{"formula": "Rb5Ge2H4(010) surface", "sg": "P-1", "xc": "DFT (r2SCAN)", "WF [eV]": 1.9}
{"formula": "LuCoTe", "sg": "F-43m", "xc": "hybrid DFT (HSE06)", "theoretical bandgap [eV]": 1.2}
{"formula": "Nb4C3S2", "sg": "P-3m1", "xc": "vdW-DF3-opt2", "magnetization M [μB/atom]": 0.0}
{"formula": "Ca2Pd2Sn", "sg": "C2/c", "xc": "r2SCAN, from the optical spectrum", "Drude plasma frequency [eV]": 3.44}
{"formula": "Ac4AsS3", "sg": "R-3m", "xc": "DFT (r2SCAN)", "polarised reflectance contrast ΔR at 555 nm [points]": 2}
{"formula": "Ta2Mo4C3N3", "sg": "Amm2", "xc": "the bands' velocities (r2SCAN, with PBEsol's spin-orbit correction)", "ħω_p (r2SCAN, incl. any SOC correction) [eV]": 2.82}
{"formula": "SiSeS", "sg": "P3221", "experimental value": "SiSeS (phase not stated): density = 2.63 g/cm³ (orthorhombic, shock-synthesised)", "xc": "DFT (r2SCAN)", "ρ [g cm⁻³]": 1.95, "formation energy ΔEcp relative to the most competing phases [meV atom⁻¹]": 31, "atomization energy per atom [eV per atom]": 3.99}
{"formula": "CaMg", "sg": "Pm-3m", "xc": "r2SCAN, harmonic", "lowest optical phonon frequency ω_opt(Γ) in r2SCAN (< 0 if imaginary) [cm^-1]": 209, "maximum Γ-point phonon frequency ω_max (r²SCAN, no non-analytic term correction) [cm^-1]": 209, "lowest r2SCAN vibrational frequency among modes that double the unit cell (negative for an imaginary mode) [cm^-1]": 53, "max. imag. phonon freq. (r2SCAN, listed as negative, 0 if none) [cm^-1]": 0, "maximum phonon frequency (r2SCAN) [cm^-1]": 209, "average phonon frequency ⟨ω⟩ calculated with r2SCAN [cm^-1]": 141}
{"formula": "ZnSnO2(100) surface", "sg": "Pbca", "xc": "DFT (r2SCAN)", "surface formation energy [J m⁻²]": 0.1}
{"formula": "ZnBe2N2", "sg": "P-3m1", "case": "no spin", "xc": "hybrid DFT (HSE06)", "theoretical bandgap [eV]": 4.7}
{"formula": "Be2B2O5", "sg": "C2", "xc": "hybrid DFT (HSE06)", "theoretical bandgap [eV]": 8.5}
{"formula": "Be4V2O9", "sg": "P-4", "case": "temperature: 300, grain: 20", "xc": "Boltzmann equation in PET-MAD, on a structure that the potential relaxed and DFT didn't", "κC/(κP + κC) at room temperature (phonon BTE, ML potential) [%]": 0.77, "τ_4ph⁻¹/τ_tot⁻¹ for heat-carrying phonons at room temperature (machine-learned potential, Boltzmann equation) [%]": 3.1, "phonon mean free path at 50% cumulative lattice thermal conductivity at room temperature (BTE, machine-learning potential) [nm]": 93.9, "lattice thermal conductivity κa at room temperature (Boltzmann transport, ML potential) [W/m·K]": 23.13, "lattice contribution to the thermal conductivity along b at room temperature (Boltzmann transport, ML interatomic potential) [W/m·K]": 23.13, "lattice contribution to the c-axis thermal conductivity at room temperature from Boltzmann transport theory with a machine learning potential (MLP) [W/m·K]": 27.75}
{"formula": "Bi7Mg5SiB15O40", "sg": "P1", "xc": "hybrid DFT (HSE06)", "ρ [g cm⁻³]": 6.15, "formation energy ΔEcp relative to the most competing phases [meV atom⁻¹]": 44}
{"formula": "LiHoMgWN4", "sg": "P21/c", "xc": "DFT (r2SCAN)", "remark": "4f moments left out", "magnetization M [μB/atom]": 0.0}
{"formula": "WSeS", "sg": "P-6", "experimental value": "WSeS (alloy, P63/mmc): optical gap = 1.77 eV (1 layer, micro-photoluminescence peak)", "xc": "hybrid DFT (HSE06)", "theoretical direct gap Eg^dir [eV]": 1.24}
{"formula": "Ti3InN", "sg": "Pm-3m", "experimental value": "density = 6.15 g/cm³ (cubic, X-ray density)", "xc": "DFT-PBEsol", "ρ [g cm⁻³]": 6.33, "formation energy ΔEcp relative to the most competing phases [meV atom⁻¹]": 14, "total DOS at the Fermi energy [per eV per atom]": 0.92}